DFT results

formula & space group & case & theory & result & measured \\
\hline
InGaSe2 & P-6m2 & - & PBE+D3(BJ) & lattice constant a 3.897 Å; lattice constant c 16.36 Å & - \\
In$_{2}$PAs & C222 & biaxially strained by +1% in the (110) plane ({100} in cubic notation) & PBE & lattice constant a 6.000 Å; lattice constant b 6.137 Å; lattice constant c 6.131 Å & - \\
Nb2O3Se & P3m1 & Ta substituting for Nb (3-fold site), under -3% of biaxial strain in the (0001) plane (on the ordered crystal's own axes), 25% Ta & PBE+D3(BJ) & lattice constant a 2.973 Å; lattice constant c 10.61 Å; mean distance from the doped site to its 3 nearest neighbours 2.049 Å; change in volume per atom 0.199 % & - \\
HfZrSnSe$_{6}$ & Cm & - & PBE+D3(BJ) & lattice constant a 13.89 Å; lattice constant b 3.757 Å; lattice constant c 8.895 Å; density 6.360 g/cm³; mean distance to the nearest neighbour 2.662 Å; β of the conventional cell 104.1 ° & - \\
TaMoS2Se2 & P3m1 & - & PBE+D3(BJ) & lattice constant a 3.290 Å; lattice constant c 12.36 Å & - \\
hafnium carbide (HfC) & P6$_{3}$mc & Sb on the Hf site ($\mathrm{Sb_{Hf}}$) (5-fold site), 1 of 16 replaced & PBEsol & lattice constant a 3.614 Å; lattice constant c 10.88 Å; mean distance from the doped site to its 5 nearest neighbours 2.406 Å; change in volume per atom 8.996 % & - \\
AgBiMo$_{2}$O$_{8}$ & I$\bar{4}$ & - & PBEsol & lattice constant a 5.262 Å; lattice constant c 11.39 Å & - \\
La$_{2}$Sb & I4/mmm & Ge on the Sb site ($\mathrm{Ge_{Sb}}$), +1.6% equibiaxial strain parallel to (001), Ge doping level 25% & PBEsol & lattice constant a 4.646 Å; lattice constant c 17.51 Å; mean distance from the doped site to its 9 nearest neighbours 3.272 Å; change in volume per atom -1.775 % & - \\
TiTaSi4 & P-1 & Ge substituting for Si (next to 4 Si, 3 Ta and 1 Ti), 1 in 24 & PBE & lattice constant a 3.560 Å; lattice constant b 7.153 Å; lattice constant c 7.203 Å; mean distance from the doped site to its 8 nearest neighbours 2.644 Å; change in volume per atom 0.510 % & - \\
CsRbCl$_{2}$ & P4/mmm & Te on the Cl site ($\mathrm{Te_{Cl}}$), 1 of 16 replaced & PBEsol & lattice constant a 5.684 Å; lattice constant c 4.049 Å; mean distance from the doped site to its 8 nearest neighbours 3.619 Å; change in volume per atom 2.864 % & - \\
molybdenum phosphide (MoP) & - & (11$\bar{2}$0) thin film, thickness ≈ 10 Å & PBE & lattice constant a 3.194 Å; lattice constant b 5.619 Å; mean distance to the nearest neighbour 2.427 Å; height between the outermost atoms 8.392 Å & - \\
kesterite-type CZTS & - & Ga on the Zn site ($\mathrm{Ga_{Zn}}$), 1 of 4 replaced & PBEsol & lattice constant a 5.400 Å; lattice constant c 10.78 Å; change in volume per atom 1.083 % & - \\
hawleyite (cadmium sulfide) & - & Cl on the S site ($\mathrm{Cl_{S}}$), 1 of 16 replaced & PBEsol & lattice constant a 5.872 Å; mean distance from the doped site to its 4 nearest neighbours 2.758 Å; change in volume per atom 1.828 % & - \\
In$_{2}$Ga$_{4}$P$_{5}$As & Pm & Ge on the P site ($\mathrm{Ge_{P}}$) (site 4 of 5), 10% Ge-doped & PBEsol & lattice constant a 6.931 Å; lattice constant b 3.952 Å; lattice constant c 9.822 Å; mean distance from the doped site to its 4 nearest neighbours 2.435 Å; change in volume per atom 1.056 % & - \\
rocksalt scandium nitride & Fm$\bar{3}$m & Hf on the Sc site ($\mathrm{Hf_{Sc}}$), 1 of 16 replaced & PBE & lattice constant a 4.517 Å; mean distance from the doped site to its 6 nearest neighbours 2.225 Å; change in volume per atom -0.046 % & - \\
Au$_{3}$AsS$_{3}$ & R3c & - & PBEsol & lattice constant a 10.55 Å; lattice constant c 8.975 Å; density 8.770 g/cm³; mean distance to the nearest neighbour 2.308 Å; mean distance from As to its 3 nearest neighbours 2.347 Å & - \\
SrLaCuO$_{4}$ & I4mm & N on the O site ($\mathrm{N_{O}}$) (next to 1 Cu and 1 La), 5% N-doped & PBEsol & lattice constant a 3.833 Å; lattice constant c 12.28 Å; mean distance from the doped site to its 2 nearest neighbours 2.135 Å; change in volume per atom -0.084 % & - \\
bcc cesium & - & - & PBEsol & lattice constant a 6.001 Å; density 2.042 g/cm³; mean distance to the nearest neighbour 5.197 Å; mean distance from Cs to its 8 nearest neighbours 5.197 Å & a = 6.13 Å (bcc, 298 K), density 1.87 g/cm³ (293 K) \\
Ga$_{3}$Al$_{2}$PAs$_{4}$ & R3m & - & PBE & lattice constant a 4.027 Å; lattice constant c 49.30 Å; density 4.272 g/cm³; mean distance to the nearest neighbour 2.452 Å; shortest distance between two atoms 2.384 Å & - \\
TaSi$_{4}$C$_{5}$ & R3m & N on the C site ($\mathrm{N_{C}}$) (site 3 of 5), 1 of 20 replaced & PBEsol & lattice constant a 3.118 Å; lattice constant c 39.22 Å; mean distance from the doped site to its 4 nearest neighbours 1.935 Å; change in volume per atom -0.537 % & - \\
Cd$_{3}$SeTe$_{2}$ & Imm2 & Sb on the Te site ($\mathrm{Sb_{Te}}$), 25% Sb-doped & PBEsol & lattice constant a 4.362 Å; lattice constant b 13.54 Å; lattice constant c 6.484 Å; mean distance from the doped site to its 4 nearest neighbours 2.756 Å; change in volume per atom -0.656 % & - \\
TaSn2S5Se & - & sheet & PBEsol & lattice constant a 6.388 Å; lattice constant b 11.00 Å; height between the outermost atoms 3.014 Å & - \\
bismuth telluroiodide (BiTeI) & P6$_{3}$mc & - & r²SCAN+D3(BJ) & lattice constant a 4.361 Å; lattice constant c 14.07 Å & - \\
InGaAlP$_{3}$ & Cm & - & PBE & lattice constant a 13.25 Å; lattice constant b 3.990 Å; lattice constant c 5.660 Å & - \\
ScInSi$_{2}$O$_{7}$ & C2 & Cd on the In site ($\mathrm{Cd_{In}}$), 1 of 4 replaced & r²SCAN & lattice constant a 6.600 Å; lattice constant b 8.606 Å; lattice constant c 4.711 Å; mean distance from the doped site to its 6 nearest neighbours 2.317 Å; change in volume per atom 0.797 % & - \\
Sr$_{4}$As$_{2}$O & I4/mmm & - & PBEsol & lattice constant a 4.805 Å; lattice constant c 16.20 Å & a = 4.831 Å \\
TiNbRu$_{4}$Al$_{2}$ & R$\bar{3}$m & - & PBEsol & lattice constant a 4.298 Å; lattice constant c 21.04 Å & - \\
KWO3 & Pm-3m & - & r²SCAN & lattice constant a 3.923 Å; density 7.450 g/cm³; mean distance to the nearest neighbour 2.124 Å; mean distance from K to its 12 nearest neighbours 2.774 Å & - \\
Sn$_{2}$S$_{3}$Se & P3m1 & Cl on the S site ($\mathrm{Cl_{S}}$) (site 3 of 3), 1 of 12 replaced & PBE+D3(BJ) & lattice constant a 3.730 Å; lattice constant c 11.77 Å; mean distance from the doped site to its 3 nearest neighbours 2.775 Å; change in volume per atom 1.045 % & - \\
C & - & As substituting for C in a sheet, 1 in 54 & PBE & lattice constant a 2.469 Å; height between the outermost atoms 1.819 Å; mean distance from the doped site to its 3 nearest neighbours 1.918 Å; change in area per atom 0.180 % & - \\
NiFe & P$\bar{6}$m2 & - & PBEsol & lattice constant a 2.471 Å; lattice constant c 4.058 Å & - \\
Pt$_{2}$Se$_{3}$Te & - & two-dimensional crystal & PBEsol & lattice constant a 3.811 Å; height between the outermost atoms 7.672 Å & - \\